First-principles data

Crystal & Symmetry & Case & measured & Method & Remark & Result \\
\hline
rutile germanium(IV) oxide & P4_2/mnm, no. 136 & +1.5% (001) biaxial strain, out-of-plane dimension fixed & unstrained GeO2 (rutile, P42/mnm): band gap 4.68 eV & HSE06@PBE & - & theoretical direct gap Eg,dir 2.681 eV \\
orthorhombic Hf3N2O3 & Cmcm, no. 63 & -2.25% strain applied along the [100] axis & - & vdW-DF-cx & - & electron effective mass 0.85 m_0 \\
trigonal palladium thiophosphate & P-3m1, no. 164 & +3% strain applied along the [1-100] axis & - & PBE+D3(BJ) & - & electron effective mass 1.11 m_0 \\
monoclinic Ga8Te3Se3S2 & Pm, no. 6 & - & - & PBE+D3(BJ) & - & electron effective mass 0.14 m_0 \\
hexagonal NbCrSe2 & P-6m2, no. 187 & biaxial ε∥ = +1%, (10-10) plane & - & MACE-MPA-0 (machine-learned potential) & not the ground state & atomic volume 22.7 Å³ per atom \\
tetragonal RuCoAl2 & P4/mmm, no. 123 & - & - & PBEsol & doubtful: it includes the strain energy of another functional's geometry & formation energy per atom -0.60 eV per atom \\
trigonal Si3Ge2Sn & P3m1, no. 156 & ε = +2% along [1-100], all other strain components zero & - & PW91 & - & electronic density of states near the Fermi level (within about 0.2 eV) 0.045 states/eV per atom \\
wurtzite CdTe & P63mc & -2% biaxial strain in the (11-20) plane & unstrained CdTe (F-43m): volume 34.01 Å³/atom (diffraction) & SevenNet-l3i5+D3(BJ) (machine-learned potential) & - & atomic volume 34.3 Å³ per atom \\
L12 FeNi3 & Pm-3m, no. 221 & - & FeNi3 (phase not stated): Debye temperature 400 K (calorimetric, approximate value, specific heat) & SevenNet-l3i5 (machine-learned potential) & - & longitudinal wave speed cL in a polycrystal 5.977 km s⁻¹; isotropic aggregate VS 3.138 km s⁻¹; θD^el 468.8 K \\
rhombohedral nickelous carbonate & R-3c, no. 167 & ferromagnetic & - & PBEsol & - & magnetization M 0.40 μB/atom \\
tetragonal aluminum orthotantalate & P-4m2, no. 115 & - & AlTaO4 (C2/m): volume 11.73 Å³/atom (diffraction) & RPBE & - & atomic volume 10.2 Å³ per atom \\
bcc cobalt metal & - & - & Co (Fm-3m): volume 11.13 Å³/atom (291 K, diffraction) & CHGNet 0.3.0 (machine-learned potential) & - & atomic volume 11.0 Å³ per atom \\